Simulation summary

formula  symmetry  functional  calculated Eg [eV]  observed
MgHgCd2Te4  I-42m  DD-r2SCANH with spin-orbit coupling  1.61  -
MgAl2O4 spinel  -  HSE06  7.26  -
zinc-blende GaP  F-43m  QSGW  2.63  band gap = 2.26 eV (300 K)
Ga3SiCN3  Pmn2_1  HSE06  3.49  -